Computed values

## ScIrCoSn (F-43m)
r2SCAN results
C12: 128.2 GPa
C44: 97.45 GPa
maximum site-projected spin moment: 1.399 μ_B
Poisson's ratio (Voigt–Reuss–Hill average): 0.300
aggregate compressional wave velocity VP: 4.933 km/s
polycrystalline shear wave velocity: 2.636 km/s

## Mn5Si3 (P63/mcm), +0.5% biaxial strain in the (0001) plane
r2SCAN results
mean atomic volume: 11.0 Å^3/atom
measured: unstrained Mn5Si3 (P63/mcm): volume 12.38 Å³/atom (diffraction)

## NbRuCoPt (Pmmm)
PET-OMat-S (machine-learned potential) results
incompressibility: 230 GPa

## Rb2CaSe2O8 (R-3m)
SevenNet-l3i5 (machine-learned potential) results
Hill shear modulus: 16.72 GPa
VRH-averaged elastic modulus E: 43.45 GPa
C11: 61.94 GPa
C12: 31.46 GPa
C13: 18.84 GPa
C33: 63.11 GPa

## Al5N2Sb3 (Cm)
optPBE-vdW results
remark: doubtful: it includes the strain energy of another functional's geometry
formation energy: -0.42 eV per atom

## Hf2Zr3N4 (P-3m1), +3% biaxial strain in the (0001) plane
SevenNet-l3i5 (machine-learned potential) results
strain energy: 28.25 meV/atom
mean in-plane stress (negative in compression): 10.88 GPa

## Fe7Al2 (P-3m1)
PBEsol results
mean atomic volume: 11.3 Å^3/atom

## CeRhIn (P-62m), -0.75% biaxial strain in the (0001) plane
SOGGA11 results
mean atomic volume: 21.8 Å^3/atom